compound	symmetry	system	functional	volume [Å³/atom]	measured
pyrochlore Bi2Sn2O7	Fd-3m	-2% uniaxial strain along [110]	r2SCAN	13.6	-
orthorhombic BaSi2	-	pressure: 6 GPa	PBEsol	24.5	BaSi2 (Pnma) at ambient pressure: volume 29.03 Å³/atom (diffraction)
Ga1 In1 O6 W1	P-31c	-1% strain applied along the [0001] axis	PBEsol	11.4	-
Ag4 Cl5 Cu1	R3m	biaxial ε_∥ = +1.6%, (0001) plane	PBEsol	23.8	-
BaSbTe2F	P21/c	-	SevenNet-l3i5+D3(BJ) (machine-learned potential)	30.0	-
Ir1 O6 Ru2	P-3m1	biaxial ε_∥ = -0.8%, (0001) plane	r2SCAN	9.4	-
F6 Mn2 Pb1	P-31m	ferromagnetic (0001) sheets with alternating magnetization	optB88-vdW	15.6	-
Pt3 Se8 Ta1	C2/m	-1.6% strain applied along the [001] axis	rVV10	22.8	-